Simulation summary

* Ta2WO8 (Cm), +2.25% biaxial strain in the (001) plane: hybrid DFT (HSE06) cell volume per atom 14 Å³/atom
* orthorhombic O1 Sn1 (Pmn2₁), (001) in-plane biaxial strain of -2%: DFT (LDA) (remark: doubtful: it relaxed to a cell whose proportions differ from the given one's by over 8%) cell volume per atom 17 Å³/atom; vs experimental value: unstrained O1 Sn1 (P4/nmm): volume = 17.46 Å³/atom (diffraction)